InGa₇PSb₇ [Cm] by DFT-r2SCAN -> lattice constant a 28.24 Å, lattice constant b 4.322 Å, lattice constant c 7.475 Å
C54 TiSi2 [Fddd] by DFT-r2SCAN -> lattice constant a 4.781 Å, lattice constant b 8.232 Å, lattice constant c 8.516 Å, density 4.123 g/cm³, mean distance to the nearest neighbour 2.528 Å, shortest distance between two atoms 2.519 Å; vs experimental value: a = 4.8, b = 8.27, c = 8.55 Å (quoted from Rosenkranz and Frommeyer, on the paper's own axes), density = 4.1 g/cm³